Simulation summary

| Compound | Space group | Case | Theory | Volume per atom [Å³ per atom] | measured |
|---|---|---|---|---|---|
| In₂NAs | P3m1 | - | PET-OMat-S (machine-learned potential) | 22.3 | - |
| monoclinic barium bismuthate | C2/m | biaxially strained by +3% in the (100) plane | PET-OMAD-S (machine-learned potential) | 17.1 | unstrained BaBiO3 (C2/m): volume = 16.51 Å³/atom (diffraction) |
| Mn₄Y₃Si₄ | Immm | - | GGA-PBE | 17.0 | - |
| VZrN₂ | R-3m | - | GGA-PBEsol | 10.1 | - |
| Al₃CuIrMo₃ | P3m1 | - | GGA-PBEsol | 15.4 | - |
| ordered InP₀.₄Sb₀.₆ | I-4m2 | - | SevenNet-0 (machine-learned potential) | 32.3 | - |
| layered hexagonal aluminum nitride | - | external pressure of 10 GPa | GGA-PBEsol | 9.3 | AlN (P63mc) at ambient pressure: volume = 10.43 Å³/atom (diffraction) |
| CuLaS₂ | P2₁/c | under uniaxial strain of -1% in the [010] direction | GGA-PBE | 21.1 | unstrained CuLaS2 (P21/c): volume = 20.86 Å³/atom (diffraction) |
| ordered In₀.₅Ga₀.₅FeO₃ | P-3m1 | spin polarisation off | GGA-PBEsol | 10.3 | - |
| CuTi | P-6m2 | biaxially strained by -2.4% in the (0001) plane | LDA | 12.7 | unstrained CuTi (P4/mmm): volume = 14.08 Å³/atom (diffraction) |
| PtRuBe₂ | P4/mmm | - | GGA-PBE | 11.1 | - |
| TiSnMn₂O₆ | R3 | - | GGA-PBE | 11.7 | - |
| ordered Al₀.₆Ga₀.₄As₀.₆Sb₀.₄ | R3m | - | GGA-PBE | 26.1 | - |
| Ni₂CoFe | P-3m1 | - | GGA-PBE | 11.1 | - |
| CoMnTe₂S₂ | Pm | biaxially strained by +1.2% in the (001) plane | PET-OMat-S (machine-learned potential) | 18.1 | - |
| NbMo2C3 | P-62m | at 10 GPa | PET-OMat-S (machine-learned potential) | 10.5 | - |
| RuWSi | F-43m | - | r2SCAN+rVV10 | 16.2 | - |
| ordered GeS₀.₃₇₅Se₀.₆₂₅ | C2/m | external pressure of 1.5 GPa | r²SCAN | 20.7 | - |
| TaYBa₂F₁₂ | C222 | under uniaxial strain of +1% in the [010] direction | GGA-PBEsol | 15.3 | - |
| Nb₂Li₁₆N₈O | R-3 | biaxially strained by +0.8% in the (0001) plane | PET-OMat-S (machine-learned potential) | 9.8 | - |
| low cristobalite (silica) | - | - | BKS (force field) | 13.2 | volume = 14.11 Å³/atom (10 K, diffraction) |
| ordered Pd₂Ge₀.₅Si₀.₅ | P-6m2 | - | GGA-PBE | 14.9 | - |
| Au5Ag3Sn8 | P-3m1 | - | GGA-PBE | 24.3 | - |
| RuCuAl2 | Amm2 | - | GGA-PBEsol | 13.1 | - |